DFT results

Q: What does DFT (PBE) give for Zr3FeAl2C (Fd-3m)?
A: The highest spin moment of any atom is 1.290 μ_B.

Q: What does DFT (PBE) give for Co1 Mo4 Ni1 (No. 166) (at 1.5 GPa) (remark: doubtful)?
A: The highest spin moment of any atom is 0.002 μ_B.

Q: What does PBE+U give for O4 Rb4 V1 (No. 2)?
A: The highest spin moment of any atom is 0.960 μ_B.

Task: estimate the DFT (PBE) result for Hf2 Mo1 O8 Ti1 (No. 10).
Answer: highest spin moment of any atom 1.686 μ_B

Task: estimate the DFT (r2SCAN) result for SrFe2Al2O7 (C2/c).
Answer: highest spin moment of any atom 3.990 μ_B

Task: estimate the PBEsol+U result for pyrochlore Y2Mn2O7 (spins ferromagnetic).
Answer: highest spin moment of any atom 2.992 μ_B

Q: What does PBE+U give for O13 Pb4 Se1 V3 (No. 160)?
A: The highest spin moment of any atom is 1.030 μ_B.

Q: What does DFT (r2SCAN) give for F7 Mn1 Na2 Rh1 (No. 74)?
A: The highest spin moment of any atom is 4.560 μ_B.

Task: estimate the DFT (PBE) result for Ba2 O6 Ru1 Ti1 (No. 123) (at 2 GPa) (remark: doubtful).
Answer: highest spin moment of any atom 0.458 μ_B

Q: What does SCAN give for CrAl3O6 (R3) (at 3 GPa)?
A: The highest spin moment of any atom is 2.831 μ_B.

Q: What does PBE+U give for Na2Ti2VO7 (P21/m)?
A: The highest spin moment of any atom is 1.040 μ_B.

Task: estimate the DFT (r2SCAN) result for Cs2AgCrCl6 (P-3m1).
Answer: highest spin moment of any atom 2.831 μ_B

Task: estimate the PBE+U result for Ge1 K2 Ni1 O4 (No. 7).
Answer: highest spin moment of any atom 1.790 μ_B

Task: estimate the DFT (r2SCAN) result for Cs2 F9 Fe2 Rb1 (No. 194).
Answer: highest spin moment of any atom 4.240 μ_B

Task: estimate the DFT (r2SCAN) result for Ba2 Co3 O6 Sr1 (No. 182).
Answer: highest spin moment of any atom 2.440 μ_B

Q: What does HSEsol give for MnTe (P63/mmc) (-1% uniaxial strain along [11-20]) (remark: not the ground state)?
A: The highest spin moment of any atom is 4.265 μ_B.
As measured, MnTe (P63/mmc) has an ordered moment of 4.62 μB (for Mn, at 2 K, by neutron diffraction, on a single crystal).

Task: estimate the PBE+U result for Nb2 Ni1 O8 Zr1 (No. 3).
Answer: highest spin moment of any atom 1.800 μ_B

Task: estimate the PBE0 result for Cr3 K1 O8 (No. 12) (spins ferromagnetic).
Answer: highest spin moment of any atom 2.785 μ_B

Q: What does DFT (PBE) give for La1 Mn1 Ni4 Sn1 (No. 194)?
A: The highest spin moment of any atom is 3.190 μ_B.

Task: estimate the DFT (PBE) result for Cd1 Mn1 Se1 Te1 (No. 8).
Answer: highest spin moment of any atom 4.082 μ_B

Task: estimate the DFT-LDA result for CdCl2-type CoCl2 (R-3m) (+1.6% uniaxial strain along [11-20]).
Answer: highest spin moment of any atom 2.477 μ_B
As measured, unstrained CoCl2 (rhombohedral, R-3m) has an ordered moment of 3.1 μB (for Co, neutron diffraction).

Task: estimate the DFT (r2SCAN) result for Mn1 N2 Si1 (No. 33).
Answer: highest spin moment of any atom 3.742 μ_B

Q: What does DFT (PBE) give for F4 Li1 V1 (No. 109) (+3.6% biaxial strain in the (100) plane, other dimensions held)?
A: The highest spin moment of any atom is 1.884 μ_B.

Task: estimate the hybrid DFT (HSE06) result for Pb2 S6 Ti1 V1 (No. 25) (-0.8% biaxial strain in the (001) plane).
Answer: highest spin moment of any atom 0.955 μ_B

Task: estimate the PBE+U result for Eu1 Ni4 P2 (No. 136).
Answer: highest spin moment of any atom 6.620 μ_B

Task: estimate the DFT (PBE) result for I1 Mn1 Sb1 Se2 (No. 12) (+4.5% biaxial strain in the (001) plane).
Answer: highest spin moment of any atom 4.334 μ_B, strain energy per atom 18.65 meV/atom and avg. in-plane stress (+ = tension) 2.210 GPa

Q: What does r2SCAN+rVV10 give for F4 Mn1 Na2 (No. 139)?
A: The highest spin moment of any atom is 4.559 μ_B.

Task: estimate the DFT (PBE) result for B1 Co6 Ge4 (No. 194).
Answer: highest spin moment of any atom 0.000 μ_B

Task: estimate the HSEsol result for Ni3 O6 Te1 (No. 146).
Answer: highest spin moment of any atom 1.689 μ_B
In the lab, it shows an ordered moment of 1.93 μB (for Ni, taken as equal on the three Ni sites, at 1.5 K, by neutron diffraction, on a powder).